Task: estimate the hybrid DFT (HSE06) result for CsHoS₂ (space group P6₃/mmc, #194) (remark: 4f levels left out).
Answer: calculated band gap Eg 3.0 eV

Task: estimate the hybrid DFT (HSE06) result for LiBaH3 (space group Pm-3m).
Answer: calculated band gap Eg 3.3 eV

Q: What does hybrid DFT (HSE06) give for Li2B5N5(BH4)2 (space group P1)?
A: The calculated band gap Eg is 5.9 eV.

Task: estimate the hybrid DFT (HSE06) result for CsNaZnTe₂ (space group C2/c, #15).
Answer: calculated band gap Eg 2.7 eV

Q: What does hybrid DFT (HSE06) give for Ga2Se3 (space group C2221)?
A: The calculated band gap Eg is 1.8 eV.
In the lab, Ga2Se3 (phase not stated) shows a band gap of 1.9 eV.

Task: estimate the DFT (r2SCAN) result for Y2Ti3O9 (space group Cc).
Answer: calculated band gap Eg 2.7 eV

Q: What does hybrid DFT (HSE06) give for KInGeTe₄ (space group I222, #23)?
A: The calculated band gap Eg is 0.9 eV.

Q: What does hybrid DFT (HSE06) give for ZrAuTl (space group F-43m, #216)?
A: The calculated band gap Eg is 0.5 eV.

Q: What does hybrid DFT (HSE06) give for MgPo (space group F-43m, #216)?
A: The calculated band gap Eg is 1.9 eV.

Task: estimate the hybrid DFT (HSE06) result for A-type Y2O3 (space group P-3m1).
Answer: calculated band gap Eg 5.8 eV
As measured, Y2O3 (Ia-3) has a band gap of 5.6 eV (approximate).

Q: What does DD-RSH-CAM with spin-orbit coupling give for KSbP₂S₆ (space group P2₁, #4)?
A: The calculated band gap Eg is 3.5 eV.
In experiments on KSbP2S6 (P21), the optical gap is 2.9 eV (give or take 0.1, at room temperature, by diffuse reflectance, on a powder).

Task: estimate the GW (G0W0 from r2SCAN) result for CsCd(NO₂)₃ (space group R3, #146).
Answer: calculated band gap Eg 5.7 eV